Calculated properties

PBEsol run on BeScAlSe4 (space group I-4) finished: lowest zone-centre optic mode frequency (negative when imaginary) = 68.56 1/cm, average high-frequency dielectric constant = 6.495, n_avg (long-wavelength limit, mean over directions) = 2.549, birefringence (ne − no) = -0.044
HSEsol run on Ga4N3As (space group Pmm2) finished: lowest zone-centre optic mode frequency (negative when imaginary) = 89.55 1/cm
PBEsol run on ZnSnP2 (space group P-4m2), +1.6% biaxial strain in the (001) plane finished: lowest zone-centre optic mode frequency (negative when imaginary) = 79.88 1/cm, lattice thermal conductivity (κxx + κyy + κzz)/3 at room temperature = 44.12 W/m-K, lattice thermal conductivity κ⊥ (normal to c) at room temperature = 46.30 W/m-K, c-axis lattice thermal conductivity at room temperature = 39.75 W/m-K, average lattice thermal conductivity of the isotopically pure crystal at room temperature = 52.27 W/m-K; vs observed: unstrained ZnSnP2 (I-42d): thermal conductivity 4.2 W/(m K) (polycrystal, 300 K, flash thermal diffusivity)
r2SCAN run on yuanjiangite (AuSn), +2.4% biaxial strain in the (0001) plane finished: lowest zone-centre optic mode frequency (negative when imaginary) = 37.06 1/cm
PBEsol run on ScAl2N3 (space group I-4m2), at 2.5 GPa finished: lowest zone-centre optic mode frequency (negative when imaginary) = 206.2 1/cm, lattice thermal conductivity (κxx + κyy + κzz)/3 at room temperature = 90.84 W/m-K, lattice thermal conductivity κ⊥ (normal to c) at room temperature = 113.6 W/m-K, average lattice thermal conductivity of the isotopically pure crystal at room temperature = 90.91 W/m-K
r2SCAN run on Ag2Ga2S3Te (space group C2), -1.5% biaxial strain in the (001) plane finished: lowest zone-centre optic mode frequency (negative when imaginary) = 18.67 1/cm
r2SCAN run on CsRb2Ir3S6 (space group Cm), -2% biaxial strain in the (001) plane finished: lowest zone-centre optic mode frequency (negative when imaginary) = 69.98 1/cm
PBEsol run on NbAs (space group I4_1md), +5.4% shear strain between [100] and [001] finished: lowest zone-centre optic mode frequency (negative when imaginary) = 149.1 1/cm
r2SCAN run on CuBr3 (space group R-3m) finished: lowest zone-centre optic mode frequency (negative when imaginary) = 24.42 1/cm
PBEsol run on Ta2W3Mn (space group R-3m), on the lattice of Ta2V3Mn finished: lowest zone-centre optic mode frequency (negative when imaginary) = 122.2 1/cm
N12 run on Rh2PtAl (space group P4/mmm) finished: lowest zone-centre optic mode frequency (negative when imaginary) = 133.6 1/cm
r2SCAN run on D03 Mn3Ga (remark: not the ground state; doubtful) finished: lowest zone-centre optic mode frequency (negative when imaginary) = 200.0 1/cm
r2SCAN run on TiCoSi (space group P-62m), +2.4% uniaxial strain along [11-20], other dimensions held finished: lowest zone-centre optic mode frequency (negative when imaginary) = 96.12 1/cm
SevenNet-0 (machine-learned potential) run on Lu2NbBiO8 (space group C2) finished: lowest zone-centre optic mode frequency (negative when imaginary) = 78.53 1/cm
r2SCAN run on NiGa2S4 (space group I-4) (remark: doubtful: the run may have ended in a false, metastable or unconverged electronic or spin state) finished: lowest zone-centre optic mode frequency (negative when imaginary) = -957.4 1/cm
HSE06 run on WMnFeAl (space group F-43m), +2% biaxial strain in the (001) plane, other dimensions held finished: lowest zone-centre optic mode frequency (negative when imaginary) = 162.0 1/cm
PET-OMAD-S (machine-learned potential) run on LuIn4GaN6 (space group C2/m) finished: lowest zone-centre optic mode frequency (negative when imaginary) = 93.55 1/cm
PET-MAD-S 1.6 (machine-learned potential) run on HfMoN (space group P4/nmm) finished: lowest zone-centre optic mode frequency (negative when imaginary) = 119.4 1/cm
PBEsol run on AlB2-type HfB2 (space group P6/mmm), +1% uniaxial strain along [1-100] finished: lowest zone-centre optic mode frequency (negative when imaginary) = 443.5 1/cm
PET-OMat-S (machine-learned potential) run on Pb5SSe3Te (space group R3m) finished: lowest zone-centre optic mode frequency (negative when imaginary) = 14.02 1/cm
r2SCAN run on InTaO4 (space group F-43m) finished: lowest zone-centre optic mode frequency (negative when imaginary) = 16.42 1/cm, average high-frequency dielectric constant = 2.199, n_avg (long-wavelength limit, mean over directions) = 1.483, birefringence (ne − no) = 0.000
PBEsol run on In3Ga2As5 (space group R3m) finished: lowest zone-centre optic mode frequency (negative when imaginary) = 32.80 1/cm
r2SCAN run on LaPbO2Br (space group I4mm), -1% biaxial strain in the (001) plane finished: lowest zone-centre optic mode frequency (negative when imaginary) = 67.83 1/cm, average high-frequency dielectric constant = 4.499, n_avg (long-wavelength limit, mean over directions) = 2.121, birefringence (ne − no) = -0.094
PBEsol run on Y6SnGeC2 (space group Fm-3m) finished: lowest zone-centre optic mode frequency (negative when imaginary) = 50.37 1/cm
PET-MAD-S 1.6 (machine-learned potential) run on CaScTaIr2 (space group I-4m2) finished: lowest zone-centre optic mode frequency (negative when imaginary) = 92.35 1/cm
PET-MAD-S 1.6 (machine-learned potential) run on TiPtAl (space group P6_3/mmc) finished: lowest zone-centre optic mode frequency (negative when imaginary) = 80.48 1/cm
MACE-MPA-0 (machine-learned potential) run on Hg4Zn2S3Se3 (space group P3m1) finished: lowest zone-centre optic mode frequency (negative when imaginary) = 16.29 1/cm
r²SCAN+D3(BJ) run on Cu2TeBr6 (space group R-3), +2.4% uniaxial strain along [1-100] finished: lowest zone-centre optic mode frequency (negative when imaginary) = 44.42 1/cm
LDA run on NiCu3 (space group Pm-3m), on the lattice of NiPt3 finished: lowest zone-centre optic mode frequency (negative when imaginary) = 94.02 1/cm
r2SCAN run on TiTaMo2Ge2 (space group P4mm) finished: lowest zone-centre optic mode frequency (negative when imaginary) = 93.15 1/cm
MACE-MPA-0 (machine-learned potential) run on Cd2Zn2SSe3 (space group R3m) finished: lowest zone-centre optic mode frequency (negative when imaginary) = 27.57 1/cm
HSE06+D3(BJ) run on 1T-TiTe2, +1.5% uniaxial strain along [1-100] finished: lowest zone-centre optic mode frequency (negative when imaginary) = 113.0 1/cm